Computed values

compound, symmetry, case, theory, remark, result, measured
Ir3Ni2, C2/m, -, DFT (PBEsol), -, lattice constant a 8.748 Å; lattice constant b 2.671 Å; lattice constant c 6.337 Å; density 18.12 g/cm³; mean distance to the nearest neighbour 2.542 Å; β of the conventional cell 120.8 °, -
Si4Ge3C, No. 215, "substitutional lead on the germanium site (Pb_Ge), on 1 of 12 sublattice sites", DFT (PBE), -, lattice constant a 5.321 Å; mean distance from the doped site to its 4 nearest neighbours 2.584 Å; change in volume per atom 2.165 %, -
ordered W0.5Mo0.5N, No. 187, "(11-20)-oriented surface, 8.5 Å thick film", DFT (PBEsol), -, surface energy 2.17 J/m2, -
ordered Al0.5Ga1.5O3, No. 8, "neutral oxygen vacancy (V_O) (site 6 of 6), pure-element reservoirs, 30-atom supercell", SevenNet-0 (machine-learned potential), -, formation energy 5.17 eV, -
α-Ga2O3, R-3c, "(0001) surface, 9.0 Å film", DFT-LDA, -, electron affinity 4.38 eV, Ga2O3 (C2/m): electron affinity = 4 eV
WReB, No. 69, "(1 1 0)-oriented surface, 8.1 Å thick film", DFT (PBEsol), -, work function 4.52 eV, -
InMnO3, No. 194, -, DFT-LDA, not the ground state, density of states within about 0.4 eV of the Fermi level 0.187 states/eV per atom; spin polarisation near the Fermi level -16.23 %; largest spin moment on one atom 3.356 μB, "InMnO3 (P63cm): ordered moment = 3.25 μB (for Mn, at 1.5 K, by neutron diffraction, on a powder)"
C14 Be2Mo, -, "neutral antisite molybdenum on the beryllium sublattice (Mo_Be) (site 1 of 2), supercell size: 36 atoms", DFT (PBEsol), doubtful: the result may have an error that comes from the set-up or the analysis, mean outward shift of the defect site's first shell of neighbours 0.123 Å, -
SrAl4, No. 139, "(1 0 0)-oriented surface, 6.6 Å thick film", DFT-LDA, -, work function 4.06 eV, "SrAl4 (body-centred tetragonal, I4/mmm): work function = 3.05 eV (film, (001) face, UPS secondary electron cutoff)"
delafossite LaCuO2, No. 166, "(11-20)-oriented surface, 9.6 Å thick film", DFT (PBE), -, electron affinity 1.53 eV, -
zinc-blende AlP, F-43m, "(110) surface, 11.6 Å film", revPBE+D3(BJ), -, electron affinity 4.48 eV, -
CoNi, R-3m, "neutral Co vacancy, 32-atom cell, Co-rich", DFT (PBEsol), -, formation energy 1.80 eV, -
LaY, No. 160, "neutral lanthanum vacancy (V_La) (site 1 of 3), 24-atom supercell, Y-rich conditions", PET-OMAD-S (machine-learned potential), -, formation energy 0.86 eV, -
OsRuB4, No. 25, "(1 1 0)-oriented surface, 7.3 Å thick film", vdW-DF, doubtful: it includes the strain energy of another functional's geometry, surface energy 2.04 J/m2, -
Pt3Al, No. 221, "(1 1 1)-oriented surface, 4.5 Å thick film", DFT (PBEsol), -, calculated band gap 0.00 eV, -
CdHgZnS3, No. 156, -, HSE06@PBE, -, calculated widest gap near the Fermi level 1.387 eV; calculated gap between filled and empty levels 1.387 eV, -